{"formula": "manganese(II) metasilicate", "sg": "R-3, no. 148", "case": "+1.6% biaxial strain in the (0001) plane, other dimensions held", "xc": "r2SCAN+rVV10", "largest atomic spin magnetic moment [Bohr magnetons]": 4.505}
{"formula": "In2GaAlTe4", "sg": "C2", "xc": "hybrid DFT (HSE06)", "computed bandgap energy [eV]": 1.14}
{"formula": "LaY₂NC₂", "sg": "P-3m1, no. 164", "case": "+2% biaxial strain in the (0001) plane", "xc": "PET-OMAD-S (machine-learned potential)", "mean atomic volume [Å³/atom]": 17.0}
{"formula": "SrAuCuGe₂", "sg": "I-4m2, no. 119", "xc": "PET-OMat-S (machine-learned potential)", "elastic stiffness coefficient c44 [GPa]": 18.64, "Poisson's ratio (Hill)": 0.338, "longitudinal wave velocity of the polycrystalline aggregate [km s⁻¹]": 3.486, "isotropic aggregate V_S [km s⁻¹]": 1.726, "Debye characteristic temperature from elastic data [K]": 210.5}
{"formula": "Ba₂OsBiO₆", "sg": "R-3, no. 148", "case": "+1.5% uniaxial strain along [1-100]", "xc": "DFT-PBEsol", "remark": "not the ground state; without LO-TO splitting", "ω_max(Γ) [1/cm]": 710}
{"formula": "GaAlB2N4", "sg": "Pm", "xc": "DFT (r2SCAN)", "remark": "without LO-TO splitting", "ω_max(Γ) [1/cm]": 1016}
{"formula": "CaPtSiGe₂", "sg": "I4mm, no. 107", "case": "-1.2% biaxial strain in the (110) plane", "xc": "hybrid DFT (HSE06)", "wavenumber of the lowest-lying optical phonon at the Brillouin zone centre (negative if imaginary) [1/cm]": 104.7}
{"formula": "TaNb2W2V", "sg": "Cmmm", "xc": "DFT-PBEsol", "mean atomic volume [Å³/atom]": 16.1}
{"formula": "HgGa2Se4", "sg": "P-42m", "xc": "B1WC", "computed lowest direct bandgap [eV]": 1.735, "expt.": "HgGa2Se4 (thiogallate, I-4): smallest direct gap = 1.95 eV (300 K, optical)"}
{"formula": "Ti₃SnO₈", "sg": "Immm, no. 71", "xc": "rigid-ion Morse (force field)", "remark": "doubtful: the cell and its end members may not have kept one structure", "E_mix (ref. SnO₂ and TiO₂, both P42/mnm) [meV atom⁻¹]": 6.838}
{"formula": "CuSn", "sg": "P21/m", "xc": "DFT (r2SCAN)", "ΔE_f [eV per atom]": 0.10}
{"formula": "ordered Mo₀.₅W₀.₅S₃", "sg": "P4/n, no. 85", "xc": "DFT (r2SCAN)", "remark": "doubtful: it relaxed to a cell whose proportions differ from the given one's by over 8%", "effective mass of electrons [m_0]": 0.90}
{"formula": "YBiO2I2", "sg": "P4mm", "case": "+1% biaxial strain in the (001) plane", "xc": "r2SCAN+D3(BJ)", "energy difference ΔE with respect to the unstrained lattice [meV atom⁻¹]": 2.066, "average of the two in-plane principal stresses (tension taken as positive) [GPa]": 1.366}
{"formula": "ScSnIO₆", "sg": "P312, no. 149", "xc": "MS1", "mean atomic volume [Å³/atom]": 14.4}
{"formula": "CdHg2ZnTe4", "sg": "P-4m2", "xc": "DFT-PBEsol", "mean atomic volume [Å³/atom]": 32.7}
{"formula": "CAS2", "sg": "P-3, no. 147", "xc": "PET-OMAD-S (machine-learned potential)", "K_0 [GPa]": 99, "expt.": "CaAl2Si2O8 (anorthite, P-1): bulk modulus = 84.2 GPa (298 K, adiabatic, Voigt-Reuss-Hill average)"}
{"formula": "AcAg₂BS₄", "sg": "I222, no. 23", "case": "-1.2% uniaxial strain along [100]", "xc": "hybrid DFT (HSE06)", "computed lowest direct bandgap [eV]": 1.540}
{"formula": "CdZnSe2", "sg": "Cm", "xc": "BEEF-vdW", "ΔE_f [eV per atom]": -0.66}
{"formula": "InNiSn", "sg": "F-43m, no. 216", "xc": "DFT (LDA)", "DOS near E_F (about ±0.2 eV) [states/eV per atom]": 0.354, "average electron speed at the Fermi level [10⁵ m/s]": 9.570}
{"formula": "Li₂BaSbP", "sg": "I4mm, no. 107", "xc": "M11", "computed lowest direct bandgap [eV]": 4.952}
{"formula": "RbK₂InCl₄", "sg": "P2/m, no. 10", "xc": "hybrid DFT (HSE06)", "computed bandgap energy [eV]": 4.31}
{"formula": "MnZn3Se4", "sg": "P-42m", "xc": "N12", "largest atomic spin magnetic moment [Bohr magnetons]": 4.136}
{"formula": "1T-HfSe2", "sg": "P-3m1", "case": "at 1 GPa", "xc": "TASK", "computed bandgap energy [eV]": 1.21, "expt.": "HfSe2 (CdI2-type layered hexagonal, P-3m1) at ambient pressure: band gap = 1.22 eV (single crystal, 300 K, optical absorption)"}
{"formula": "TiCo₄Au", "sg": "F-43m, no. 216", "xc": "TM", "remark": "doubtful", "magnetization M [μB/atom]": 0.87}
{"formula": "MgTeO4", "sg": "I-4", "xc": "DFT-PBEsol", "remark": "doubtful: two programs disagree under PBEsol; without LO-TO splitting", "ω_max(Γ) [1/cm]": 828}
{"formula": "AgHfPd₂", "sg": "P4/mmm, no. 123", "xc": "MACE-MPA-0 (machine-learned potential)", "K_0 [GPa]": 143}
{"formula": "ordered PbS₀.₂₅Se₀.₅Te₀.₂₅", "sg": "R3m, no. 160", "xc": "hybrid DFT (HSE06)", "computed bandgap energy [eV]": 0.87}
{"formula": "Ga5B3As8", "sg": "R3m", "xc": "r2SCAN0", "computed lowest direct bandgap [eV]": 1.654}
{"formula": "MgLa₂", "sg": "I4/mmm, no. 139", "xc": "vdW-DF3-opt2", "mean atomic volume [Å³/atom]": 32.2}
{"formula": "MgCdS2", "sg": "I-42d", "xc": "DFT (r2SCAN)", "static relative permittivity": 7.5}
{"formula": "TiVCo₂P₂", "sg": "P-4m2, no. 115", "xc": "PET-OMat-S (machine-learned potential)", "VRH shear modulus G [GPa]": 94.55, "Young's modulus E in the Hill approximation [GPa]": 238.8, "elastic stiffness coefficient c11 [GPa]": 301.4, "elastic stiffness coefficient c12 [GPa]": 89.71, "elastic stiffness coefficient c13 [GPa]": 113.2, "elastic stiffness coefficient c33 [GPa]": 276.1}
{"formula": "BaGaH5", "sg": "P21", "xc": "AK13", "computed lowest direct bandgap [eV]": 5.254}